formula; space group; system; method; remark; result; experiment
CaGaF5; C2/m, no. 12; -; HSE06+BSE; -; "electron–hole binding energy of the lowest direct excitonic state 2.164 eV; lowest optically allowed excitonic transition energy 6.569 eV; index of refraction at 589 nm (excitons included) 1.448"; -
H8TiN2F6; P-3m1, no. 164; at p = 3 GPa; r2SCAN+D3(BJ); -; "strong-absorption onset (α = 10 μm⁻¹) 5.613 eV; optical reflectance for 589 nm light 5.724 %; refractive index at a wavelength of 589 nm 1.629; k at 589 nm 0.000; refractive index at a wavelength of 193 nm 1.594; k at 193 nm 1.120"; -
ordered As4Se0.5S2.5; C2/m, no. 12; -; vdW-DF-C09; doubtful: it includes the strain energy of another functional's geometry; heat of formation -0.15 eV per atom; -
C16H4Cl4N4; P-1, no. 2; at p = 0.5 GPa; r2SCAN+D3(BJ); -; mean atomic volume 12.0 Å^3/atom; C16H4Cl4N4 (P-1) at ambient pressure: volume = 12.89 Å³/atom (296 K, diffraction)
NbRhCoCu; F-43m, no. 216; -; DFT (PBEsol); -; mean atomic volume 13.1 Å^3/atom; -
Ga2AlAs3; Cm, no. 8; -; DFT (PBEsol); -; heat of formation -0.34 eV per atom; -
SrIr2In9; P6/mmm, no. 191; -2.4% (11-20) biaxial strain; r2SCAN meta-GGA; -; (11-20) out-of-plane strain 2.212 %; -
ordered LiTaSe1.5S0.5; P3m1, no. 156; -; r2SCAN meta-GGA; -; lowest ω_opt(Γ) (< 0 if imaginary) 40.54 cm⁻¹; -
Ge2Si2C; Imm2, no. 44; -1.2% (100) biaxial strain; r2SCAN meta-GGA; -; "first-shell Si bond distance (max.) 2.328 Å; (100) out-of-plane strain 0.777 %"; -
Sc2AuAl3; P3m1; -; DFT (PBEsol); -; "ρ_calc 5.659 g/cm3; average nearest-neighbor distance 2.705 Å; cell length a 4.458 Å; cell length c 6.270 Å; average distance from the Al site to its first coordination shell 2.854 Å"; -
Rb2ZnS2; Ibam, no. 72; -; HSE06 hybrid DFT; -; computed direct gap Eg,dir 3.676 eV; -
CrRuIrGa; R3m; +2% uniaxial strain along [1-100], other dimensions held; HSEsol; -; net spin moment 0.00 Bohr magnetons per atom; -